In$_2$AlP$_3$ (space group I-4m2, tetragonal) by PBEsol -> volume 24 Å³/atom
A15 Ti$_3$Hg by PBE -> density of states within about 0.2 eV of the Fermi level 0.882 states/eV per atom
O3-NaRhO$_2$, -4.5% biaxial strain in the (0001) plane, other dimensions held by HSE06@PBE -> calculated smallest direct gap 3.343 eV; vs observed: unstrained NaRhO2 (R-3m): band gap = 1.8 eV (298 K, UV-vis diffuse reflectance)
InAlPAs (space group Pmm2), -1% biaxial strain in the (001) plane by PBEsol+D3(BJ) (remark: doubtful) -> mean electron mass 0.31 m_e
zinc-blende InP (space group F-43m), +2% biaxial strain in the (111) plane by HSE06@PBE -> calculated smallest direct gap 1.000 eV; vs observed: unstrained InP (F-43m): band gap = 1.34 eV (298 K)
PbTiO$_3$ (space group P4mm, tetragonal) by PBEsol -> bulk modulus 85 GPa; vs observed: bulk modulus = 82.4 GPa (tetragonal perovskite, Birch-Murnaghan fit, K0' assumed 4.0, X-ray diffraction compression)
fluorite-type CoSi$_2$ (space group Fm-3m, cubic), -3% uniaxial strain along [001] by r2SCAN -> phonon-limited resistivity at 300 K 9 μΩ cm; vs observed: unstrained CoSi2 (fluorite, Fm-3m): resistivity = 15 μΩ cm (298 K, approximate)
Hf$_2$CSn MAX phase by r2SCAN -> calculated band gap 0.0 eV